First-principles data

## orthorhombic AgMo [Cmmm], ε_[001] = +1%, uniaxial
GGA-PBE results
average DOS within approximately ±0.2 eV of the Fermi level: 0.732 states/eV per atom
energy relative to the unstrained structure: 0.687 meV atom⁻¹
uniaxial stress σ (positive in tension): 1.249 GPa

## hexagonal LiO [P63/mmc], uniaxial [11-20] strain of +1.6%, laterally clamped
PBE+D3(BJ) results
theoretical lowest direct band-gap energy E_dir: 2.076 eV
measured: unstrained LiO (P63/mmc): optical gap 3.0 eV (powder, 295 K, UV/Vis diffuse reflectance)

## trigonal ordered Hg0.25Mg0.75S0.5Se0.5 [P3m1], -3% (11-20) biaxial strain
LDA results
average volume per atom: 24 Å^3/atom

## orthorhombic NbTi2CN2 [Imm2]
GGA-PBEsol results
density ρ: 6.378 g/cm3
nearest-neighbor distance averaged over all atoms: 2.114 Å
lattice parameter along the a axis: 3.039 Å
b-axis length: 4.285 Å
cell length c: 9.145 Å
avg. NN distance at the Nb site (6 neighbors): 2.173 Å

## orthorhombic ordered CsCl0.25Br0.75 [Cmmm]
PET-MAD-S 1.6 (machine-learned potential) results
average volume per atom: 39 Å^3/atom

## monoclinic Al6P5As [Cm], lattice parameters set to Ga6P5As values
HSE06@PBE results
theoretical electronic band gap: 1.1 eV

## SbAlNAs [P3m1], on the lattice of GaAlNAs
GGA-PBE results
nearest-neighbor distance averaged over all atoms: 2.052 Å
avg. NN distance at the Sb site (3 neighbors): 2.146 Å

## trigonal ordered WS0.5Se1.5 [P3m1]
rev-vdW-DF2 results
ΔH_f: -0.7 eV per atom

## tetragonal Sn4PbSe5 [I4/mmm], ε_[100] = +2.4%, uniaxial
LAK results
average volume per atom: 31 Å^3/atom

## orthorhombic Pt2Ir [Immm], +2% (001) biaxial strain
LDA results
mean Fermi velocity ⟨v_F⟩: 3.475 10⁵ m/s

## anti-CdCl2-type Cs2O
GGA-PBE results
remark: doubtful
hole effective mass (harmonic mean over directions): 2.298 m_0

## tetragonal Sn2Ni2CuAg3 [P-4m2], ε_[100] = +0.8%, uniaxial
SevenNet-l3i5 (machine-learned potential) results
energy relative to the unstrained structure: 0.175 meV atom⁻¹
uniaxial stress σ (positive in tension): 0.432 GPa

## simple cubic Ge
vdW-DF results
average DOS within approximately ±0.2 eV of the Fermi level: 0.548 states/eV per atom
mean Fermi velocity ⟨v_F⟩: 13.12 10⁵ m/s

## 4H diamond (C)
LDA results
average high-frequency dielectric constant: 5.773
zero-frequency electronic refractive index (directional average): 2.403
double refraction (n_e − n_o): 0.044
measured: C (diamond, Fd-3m): refractive index 2.4 (optical); C (graphite, P63/mmc): size of the birefringence 0.5 (single crystal); C (phase not stated): electronic permittivity 5.7 (optical dielectric constant)

## trigonal Cr3LuLiO8 [P3m1]
PBE+U results
average volume per atom: 11 Å^3/atom

## tetragonal CoPtFe6 [P4/mmm], -3% (110) biaxial strain
MACE-MPA-0 (machine-learned potential) results
average volume per atom: 12 Å^3/atom

## hexagonal Cu2AgCo [P6/mmm]
GGA-PBE results
net spin moment: 0.4 μB/atom

## tetragonal MoZrO5 [I4mm]
GGA-PBEsol results
ΔH_f: -2.5 eV per atom

## GaTe, two-dimensional crystal
LDA results
theoretical lowest direct band-gap energy E_dir: 1.721 eV

## trigonal ordered HfS1.75Se0.25 [P3m1]
LAK results
theoretical electronic band gap: 1.1 eV

## tetragonal Zn2Ni5Fe3 [P4/mmm]
MACE-MPA-0 (machine-learned potential) results
ΔH_f: -0.1 eV per atom

## monoclinic Zn2CdSnO4 [Pm]
GGA-PBE results
remark: doubtful
hole effective mass (harmonic mean over directions): 0.852 m_0

## Cr2HfAlN4 [P2/m]
r²SCAN results
net spin moment: 0.6 μB/atom

## trigonal ordered Cd0.5Zn0.5S0.75Se0.25 [P3m1]
PET-OMat-S (machine-learned potential) results
average volume per atom: 24 Å^3/atom